At the HSE06 level, orthorhombic Ir$_4$AgCu in No. 38 (uniaxial strain ∥ [010]: -1.2%) shows a calculated VBM–CBM gap of 0.0 eV. At the PET-MAD-S 1.6 (machine-learned potential) level, ScNi2Si3 in I4/mmm (+3% uniaxial strain along [100]) shows an atomic volume of 14 Å³/atom. At the PBEsol level, NbS in P-6m2 (+1.5% uniaxial strain along [1-100]) shows a calculated VBM–CBM gap of 0.0 eV. At the r²SCAN+D3(BJ) level, monoclinic HfVS$_4$ in No. 12 shows a ρ of 4.974 g/cm³, an average nearest-neighbor distance of 2.420 Å, a lattice parameter a of 12.98 Å, a cell length b of 3.457 Å, a unit-cell parameter c of 5.985 Å and a conventional unit-cell parameter β of 117.2 deg. At the MEAM (force field) level, orthorhombic CoPd$_5$ in No. 65 shows a lowest optical phonon frequency at Γ (imaginary shown as negative) of 133.6 cm-1. At the WC level, PbSnO3 in R3c shows an atomic volume of 14 Å³/atom. As measured, PbSnO3 (Fd-3m) has a volume of 15.39 Å³/atom (diffraction). According to LDA, trigonal TiSnTaSe$_6$ in No. 156 has an atomic volume of 22 Å³/atom. According to MACE-MPA-0 (machine-learned potential), orthorhombic ordered Sn$_{2.5}$Si$_{1.5}$Pb in No. 44 (remark: doubtful: it relaxed to a cell whose proportions differ from the given one's by over 8%) has a formation enthalpy of 0.2 eV/atom.